Calculated properties

r2SCAN gives Fe3Si (Fm-3m) a magnetisation μ0M of 1.72 T and a spin polarization ratio at the Fermi level of -40 %. Experiment gives it a saturation magnetisation of 1.24 T.
r2SCAN+U predicts that Tl2U3MoO12 (No. 12) has a magnetisation μ0M of 0.070 T.
r2SCAN predicts that L21 Co2FeSi has a magnetisation μ0M of 1.59 T and a spin polarization ratio at the Fermi level of 70 %. Experiment gives it a saturation magnetisation of 1.546 T (bulk).
r2SCAN predicts that layered double perovskite BaLaCo2O6 has a magnetisation μ0M of 0.48 T and a spin polarization ratio at the Fermi level of -43 %. Measurements on it find a saturation moment per atom of 0.4 μB (5 K, SQUID magnetometry).
r2SCAN+U gives Ag3MnF8 (No. 148) a magnetisation μ0M of 0.14 T and a spin polarization ratio at the Fermi level of 100 %.
r2SCAN predicts that CuMnGeS4 (No. 74) has a magnetisation μ0M of 0.32 T and a spin polarization ratio at the Fermi level of 31 %.
r2SCAN predicts that Cs2Cu3IrF12 (No. 166) has a magnetisation μ0M of 0.080 T.
r2SCAN predicts that KSrPuF6 (No. 163) has a magnetisation μ0M of 0.33 T.